Computed values

Calculations on BaSrZnMoO6 (space group F-43m) with LDA+U (remark: without LO-TO splitting) yield an ω_max(Γ) of 836 1/cm.
With SevenNet-l3i5 (machine-learned potential), we obtain for rhombohedral HfInS2 (space group R-3m, No. 166) a formation energy from the elements of -1.17 eV/atom.
Calculations on orthorhombic ordered In0.2Al0.8Sb0.2As0.8 (space group Imm2, No. 44) (pressure: 6 GPa) with r2SCAN+D4 (remark: without LO-TO splitting) yield an ω_max(Γ) of 398 1/cm.
With rVV10, we obtain for orthorhombic BeZnBr4 (space group I222, No. 23) a Hill shear modulus of 5.84 GPa, an E_VRH of 15.27 GPa, a maximum zone-centre vibrational frequency of the computational cell of 461.6 1/cm and a VRH Poisson's ratio of 0.307.
Calculations on tetragonal Mg4P2O (space group I4/mmm, No. 139) with PBEsol yield a c33 of 163.0 GPa, a c44 of 53.74 GPa, a VRH Poisson's ratio of 0.233, a polycrystalline longitudinal sound velocity of 7.809 km/s, an isotropic aggregate VS of 4.606 km/s and a Debye temperature derived from elastic moduli of 610.3 K.
With rev-vdW-DF2, we obtain for monoclinic ordered Al0.25In0.5Ga0.25P0.25Sb0.75 (space group Pm, No. 6) (remark: doubtful: it includes the strain energy of another functional's geometry) a formation energy from the elements of -0.08 eV/atom.
When InSe (phase not stated) is measured, the formation enthalpy is -28 kcal/mol, or -0.607 eV/atom (298 K). With PET-MAD-S 1.6 (machine-learned potential), we obtain for rock-salt InSe (space group Fm-3m) a formation energy from the elements of -0.56 eV/atom.
Measurements on unstrained AlSb (F-43m) find a volume of 28.86 Å³/atom (diffraction). Calculations on wurtzite AlSb (-0.75% isotropic strain within the (0001) plane) with PBEsol+D3 yield a mean atomic volume of 28.4 Å^3/atom.